First-principles data

Within MACE-MPA-0 (machine-learned potential), HfTiPd2Ni2Al2 [Pmn21] (2 + 2 superlattice) (remark: doubtful: it relaxed to a cell whose proportions differ from the given one's by over 8%) is found to have a bulk modulus B$_{0}$ of 147 GPa.

Within r²SCAN, InScTe$_{2}$ [No. 187] (4/4 SL) is found to have a volume of 30.0 Å3/atom.

Within r2SCAN+D3(BJ), HfZrTi2Te8 [P2/m] (1 + 1 superlattice) is found to have a volume of 28.8 Å3/atom.

Within GGA-PBEsol, TiHfSe$_{3}$ [No. 11] is found to have a volume of 20.6 Å3/atom.

MgBaPH [No. 156] was studied in HSE06+BSE, where its ground-state direct-exciton binding energy equals 0.241 eV, its lowest optically allowed excitonic transition energy equals 2.972 eV and its RI at 589 nm (incl. excitons) equals 3.179.

NaLiCa2Cl6 [R3] (1 + 1 superlattice) was studied in GGA-PBEsol, where its hole conductivity effective mass (directional harmonic mean) equals 1.300 mₑ.

inverse Heusler GaNiFe$_{2}$ was studied in PET-OMat-S (machine-learned potential), where its volume equals 11.9 Å3/atom. Measurements on GaNiFe2 (Fm-3m) find a volume of 12.07 Å³/atom (diffraction).

Within rVV10, a free-standing 2D crystal of nickel dioxide (NiO$_{2}$) (two monolayers in the same orientation, oxygen above nickel) is found to have an electron affinity of 7.16 eV.

TaNbAu6Zn4 [P4/mmm] (1 + 1 superlattice) was studied in r²SCAN, where its density of states within about 0.4 eV of the Fermi energy equals 0.387 states/eV per atom.

NiPtFe [No. 187] was studied in EAM (force field), where its bulk modulus B$_{0}$ equals 218 GPa.

Within mBEEF, Li$_{2}$Eu$_{2}$Te$_{2}$HF [No. 115] (1/1 SL) is found to have a largest single-site spin moment (m$_{max}$) of 6.753 μ_B.

tetragonal barium peroxide was studied in AM05, where its conduction-band effective mass equals 0.55 mₑ.

Within GGA-PBEsol, Ga$_{2}$ZnIr$_{2}$Co$_{2}$Fe [No. 123] (2/2 SL) is found to have a heat of formation of -0.25 eV per atom.

ZGP (ZnGeP$_{2}$) [No. 160] was studied in HSE, where its computed bandgap equals 0.00 eV. Experimentally, ZnGeP2 (chalcopyrite, I-42d) has a band gap of 2.2 eV (0 K, direct).

Within MS-PBEl, Sn$_{4}$CoOs [No. 97] is found to have a density of states within about 0.4 eV of the Fermi energy of 0.586 states/eV per atom.

ordered InTe$_{0.5}$Se$_{0.5}$ [No. 160] was studied in PET-OMat-S (machine-learned potential), where its bulk modulus B$_{0}$ equals 35 GPa.

Within r2SCAN+rVV10, ZrCuSiAs-type LaZnAsO [P4/nmm] is found to have a median photon energy of the optical transitions of 4.348 eV.

Rb4ZnCdPbSn [Cm] was studied in DFT-LDA (remark: doubtful: it includes the strain energy of another functional's geometry), where its heat of formation equals -0.14 eV per atom.

Mo$_{2}$MnMgO$_{8}$ [No. 3] (1/1 SL) was studied in HSE, where its magnetic moment equals 0.42 μ_B/atom.

Within HSE12, Hf2Au2InGa [R3m] (1 + 1 superlattice) is found to have a hole conductivity effective mass (directional harmonic mean) of 0.633 mₑ.

Within BEEF-vdW, Fe$_{4}$Sc$_{4}$Si$_{3}$Ge [No. 6] (remark: doubtful: it includes the strain energy of another functional's geometry) is found to have a heat of formation of -0.61 eV per atom.

Sn$_{2}$Ir$_{2}$SeS [No. 7] (2/2 SL) was studied in HSE (remark: doubtful), where its hole conductivity effective mass (directional harmonic mean) equals 0.350 mₑ.

Within DFT-LDA, CuRuAl2 [P4/mmm] (4 + 4 superlattice) (remark: doubtful: it includes the strain energy of another functional's geometry) is found to have a heat of formation of -0.44 eV per atom.

Within MS-PBEl, Fe2CoGa [F-43m] is found to have a volume of 11.6 Å3/atom. Measurements on Fe2CoGa (Fm-3m) find a volume of 11.99 Å³/atom (diffraction).

Within r²SCAN, SnFe$_{4}$Mn$_{2}$Si [No. 129] (2/2 SL) is found to have a density of states within about 0.4 eV of the Fermi energy of 0.903 states/eV per atom and a largest single-site spin moment (m$_{max}$) of 2.852 μ_B.

CoAg2NiAl4 [Pmmm] was studied in HSE, where its computed bandgap equals 0.00 eV.

Within GGA-PBEsol, LaWN2 [P4/mmm] is found to have a heat of formation of -1.16 eV per atom.

Within r2SCAN-L, GaCu$_{2}$RuSc$_{4}$ [No. 166] is found to have a density of states within about 0.4 eV of the Fermi energy of 0.598 states/eV per atom.

Within r²SCAN, 3R-silver gallium oxide is found to have a conduction-band effective mass of 0.35 mₑ.

Within PET-OMat-S (machine-learned potential), PdCoLa$_{2}$Ge$_{4}$Si$_{2}$ [No. 99] (2/2 SL) is found to have a volume of 19.0 Å3/atom.

Within TM, KCs$_{5}$SbAs [No. 187] (1/1 SL) (remark: doubtful: it includes the strain energy of another functional's geometry) is found to have a heat of formation of -0.35 eV per atom.

Within GGA-PBEsol, Ni$_{3}$Ta [No. 59] is found to have a volume of 11.9 Å3/atom. Measurements on Ni3Ta (Pmmn) find a volume of 12.34 Å³/atom (diffraction).